Task: estimate the SevenNet-l3i5 (machine-learned potential) result for Cs$_{2}$PbCdBr$_{6}$ (Pmm2).
Answer: min. optical phonon freq. at Γ (imag. as negative) -39.22 1/cm

Q: What does PBEsol give for 2H-CuAlO$_{2}$ ((0001) biaxial strain, ε = +2%)?
A: The E$_{strained}$ − E$_{unstrained}$ is 7.089 meV/atom.

Q: What does Stillinger-Weber (force field) give for Zn$_{4}$S$_{2}$SeTe (P3m1) (remark: without LO-TO splitting)?
A: The highest optical phonon frequency at Γ is 429 1/cm.

Q: What does PBE give for A15 V$_{3}$Ga (Pm-3n)?
A: The DOS within ~0.2 eV of E$_{F}$ is 1.814 states/eV per atom, the spin polarization ratio near the Fermi energy is -4.55 % and the largest atomic spin magnetic moment is 0.185 Bohr magnetons.

Task: estimate the optB88-vdW result for MgGe$_{2}$PbO$_{5}$ (P3m1) (lattice fixed to that of MgGe$_{2}$SnO$_{5}$).
Answer: DOS within ~0.2 eV of E$_{F}$ 0.159 states/eV per atom

Task: estimate the PBE result for ordered HfS$_{1.75}$Se$_{0.25}$ (Pm) (remark: doubtful).
Answer: CBM effective mass 0.53 m₀

Task: estimate the PET-OMat-S (machine-learned potential) result for Sn$_{2}$HgSeTe$_{2}$ (P3m1) (remark: without LO-TO splitting).
Answer: highest optical phonon frequency at Γ 119 1/cm

Task: estimate the LDA result for Mn$_{3}$Si (Pm-3m).
Answer: DOS within ~0.2 eV of E$_{F}$ 1.154 states/eV per atom, average Fermi velocity 2.147 10⁵ m/s, spin polarization ratio near the Fermi energy 53.08 % and largest atomic spin magnetic moment 1.453 Bohr magnetons
In the lab, Mn3Si (Heusler type, Fm-3m) shows an ordered moment of 0.2 μB (for Mn, Mn II site, approximate).

Q: What does LDA give for SnTe$_{2}$ (Fd-3m) ((001) biaxial strain, ε = -3%)?
A: The density is 7.123 g/cm^3, the avg. NN distance r$_{NN}$ is 2.931 Å, the minimum first-shell coordination distance d$_{min}$ of Te is 2.931 Å, the d$_{max}$ from Te to its first coordination shell is 2.984 Å and the perpendicular strain ε$_{⊥}$ along the (001) normal is 4.423 %.

Q: What does PBEsol give for rocksalt ScN (Fm-3m) (uniaxial [110] strain of +1.2%)?
A: The density is 4.367 g/cm^3, the avg. NN distance r$_{NN}$ is 2.227 Å, the minimum first-shell coordination distance d$_{min}$ of N is 2.227 Å, the d$_{max}$ from N to its first coordination shell is 2.244 Å and the mean lateral strain ε$_{lat}$ is -0.222 %.
As measured, unstrained ScN (Fm-3m) has a density of 4.2 g/cm³.

Q: What does LAK give for AgSn (P6$_{3}$/mmc) (remark: doubtful)?
A: The average Fermi velocity is 10.71 10⁵ m/s.

Task: estimate the PBE+U result for Gd2Fe2CoSi9 (Cmcm).
Answer: enthalpy of formation -0.35 eV/atom

Q: What does LDA give for LaYTa$_{2}$O$_{8}$ (P2)?
A: The mean atomic volume is 12.5 Å^3/atom.

Task: estimate the PET-OMAD-S (machine-learned potential) result for Ti$_{2}$VTa$_{2}$C$_{5}$ (R-3m).
Answer: bulk elastic modulus 273 GPa

Q: What does PBE give for tetragonal PbTiO$_{3}$ (uniaxial [001] strain of +1.6%)?
A: The mean atomic volume is 14.2 Å^3/atom.
In the lab, unstrained PbTiO3 (P4mm) shows a volume of 12.66 Å³/atom (90 K, diffraction).

Q: What does PBE give for Sm$_{3}$NiAlS$_{7}$ (P6$_{3}$)?
A: The enthalpy of formation is -1.86 eV/atom.

Q: What does HSE06@PBE give for GeZnSn$_{2}$O$_{6}$ (R3)?
A: The calculated electronic band gap is 2.92 eV.

Task: estimate the CHGNet 0.3.0 (machine-learned potential) result for BaSrMgO$_{3}$ (Imm2) (remark: without LO-TO splitting).
Answer: highest optical phonon frequency at Γ 529 1/cm

Task: estimate the rigid-ion Morse (force field) result for Cr$_{3}$FeO$_{6}$ (R3).
Answer: G$_{Hill}$ 114.8 GPa, Hill Young's modulus E$_{H}$ 296.2 GPa, C11 390.9 GPa, C12 167.0 GPa, C13 163.9 GPa and C33 350.8 GPa

Q: What does PBEsol give for CdHg$_{2}$S$_{3}$ (C222)?
A: The mean atomic volume is 25.6 Å^3/atom.

Q: What does PBEsol give for Fe$_{3}$Si (Pm-3m) (remark: without LO-TO splitting)?
A: The highest optical phonon frequency at Γ is 353 1/cm.

Q: What does PBEsol give for SiO$_{2}$ (C2) (+1.2% shear, axes [100] and [010])?
A: The E$_{strained}$ − E$_{unstrained}$ is 0.113 meV/atom and the shear stress is 0.170 GPa.

Q: What does PET-OMat-S (machine-learned potential) give for galena (PbS) (Fm-3m) (+1% biaxial strain in the (001) plane)?
A: The E$_{strained}$ − E$_{unstrained}$ is 2.087 meV/atom and the direction-averaged in-plane stress σ$_{ip}$ (positive for tension) is 1.204 GPa.

Q: What does LDA give for Si?
A: The G$_{Hill}$ is 65.90 GPa, the Hill Young's modulus E$_{H}$ is 161.1 GPa, the energy per atom referenced to the C2/m structure is -80.21 meV/atom, the ν$_{VRH}$ is 0.223 and the Vickers hardness (empirical model) is 9.951 GPa.
Measurements on it find a shear modulus of 63.7 GPa (300 K), a Young's modulus of 160 GPa (300 K, nominal value), a Poisson's ratio of 0.22 (298 K) and a microindentation hardness of 1150 kgf/mm².

Task: estimate the PET-OMat-S (machine-learned potential) result for ordered PdGe$_{0.25}$Si$_{0.75}$ (Pm).
Answer: mean atomic volume 15.5 Å^3/atom

Task: estimate the PBE+D3 result for LuInGa$_{2}$O$_{6}$ (P-3m1).
Answer: calculated electronic band gap 1.58 eV

Q: What does SevenNet-0 (machine-learned potential) give for SrLaInO4 (I4mm) (remark: without LO-TO splitting)?
A: The highest optical phonon frequency at Γ is 649 1/cm.

Task: estimate the PBEsol result for a 2D form of Ga$_{2}$Sb$_{2}$S$_{3}$Te$_{3}$ (remark: doubtful).
Answer: valence band maximum below the vacuum level 5.00 eV

Q: What does PBEsol give for ordered Sc$_{0.5}$Al$_{0.5}$N (P3m1) (lattice fixed to that of GaAlN$_{2}$) (remark: without LO-TO splitting)?
A: The highest optical phonon frequency at Γ is 853 1/cm.

Task: estimate the PET-OMAD-S+D3(BJ) (machine-learned potential) result for HfPtSi (F-43m) (uniaxial [001] strain of +1%).
Answer: mean atomic volume 17.9 Å^3/atom
When unstrained HfPtSi (Pnma) is measured, the volume is 15.91 Å³/atom (diffraction).

Q: What does LDA give for CaSrRu$_{2}$O$_{6}$ (Amm2)?
A: The magnetic moment per atom is 0.00 Bohr magnetons per atom.

Task: estimate the PBEsol result for Pb$_{3}$HfNb$_{2}$O$_{9}$ (Cmmm).
Answer: enthalpy of formation -2.27 eV/atom